AlGe2TaO6 in Fm-3m by LDA => V/N 11.0 A^3/atom
Rb2PdAgF6 in Fm-3m by vdW-DF-cx => V/N 16.2 A^3/atom
Cu2NBr in C2 by PBE => V/N 17.2 A^3/atom
Ti3Zn in Pm-3m by PBE => V/N 16.2 A^3/atom
TlCaCl3 in Pm-3m by PBE => V/N 31.4 A^3/atom
In3GaTeSe3 in P3m1, at 2 GPa by PET-OMat-S+D3(BJ) (machine-learned potential) => V/N 27.9 A^3/atom
RuNbO4 in Cmmm by PET-OMat-S (machine-learned potential) => V/N 11.5 A^3/atom
BiSbTe3 in Cm, at 3 GPa by PBE+D3(BJ) => V/N 29.5 A^3/atom
BaPdNiAs2 in I-4m2, -0.5% biaxial strain in the (110) plane by vdW-DF => V/N 22.9 A^3/atom
Sn2ZrTiO6 in Pmm2, -3% uniaxial strain along [010] by r2SCAN => V/N 13.8 A^3/atom
hcp La in P63/mmc by r2SCAN => V/N 37.9 A^3/atom [observed: La (Fm-3m): volume = 37.03 Å³/atom (diffraction)]
ordered MnSe0.5Te0.5 in C222 by PBEsol => V/N 25.6 A^3/atom
Mg3P2 in P-3m1 by r2SCAN => V/N 19.3 A^3/atom [observed: Mg3P2 (Pn-3m): volume = 20.75 Å³/atom (diffraction)]
Y6InGaN8 in C2/m, +1.6% uniaxial strain along [010] by MACE-MPA-0 (machine-learned potential) => V/N 14.0 A^3/atom
NaCl-type AlSb by revPBE+D3(BJ) => V/N 22.4 A^3/atom [observed: AlSb (F-43m): volume = 28.86 Å³/atom (diffraction)]
AsTe in P6_3/mmc, started as wurtzite by r2SCAN => V/N 31.5 A^3/atom